First-principles data

Formula & Symmetry & Functional & Remark & Fe spin moment [Bohr magnetons] & measured \\
\hline
Fe2 Mo3 O8 & P6$_{3}$mc, no. 186 & GGA-PBE & - & 3.32 & ordered moment 4.6 μB (for Fe, 4.2 K, neutron powder diffraction) \\
iron(II) bromide (FeBr$_{2}$) & P$\bar{3}$m1, no. 164 & optB86b-vdW & - & 3.45 & ordered moment 3.9 μB (for Fe) \\
schafarzikite (FeSb$_{2}$O$_{4}$) & - & r2SCAN0 & - & 3.50 & ordered moment 3.8 μB (for Fe, 4.2 K) \\
hexagonal iron germanide & P6/mmm, no. 191 & revPBE & - & 1.58 & ordered moment 1.7 μB (for Fe, roughly) \\
orthorhombic holmium orthoferrite & - & r2SCAN+rVV10 & 4f moments left out & 3.79 & ordered moment 4.6 μB (for Fe, 43 K) \\
iron orthogermanate (Fe$_{2}$GeO$_{4}$) & Fd$\bar{3}$m, no. 227 & vdW-DF-cx & - & 3.40 & ordered moment 4.05 μB (for Fe, 1.8 K, neutron powder diffraction) \\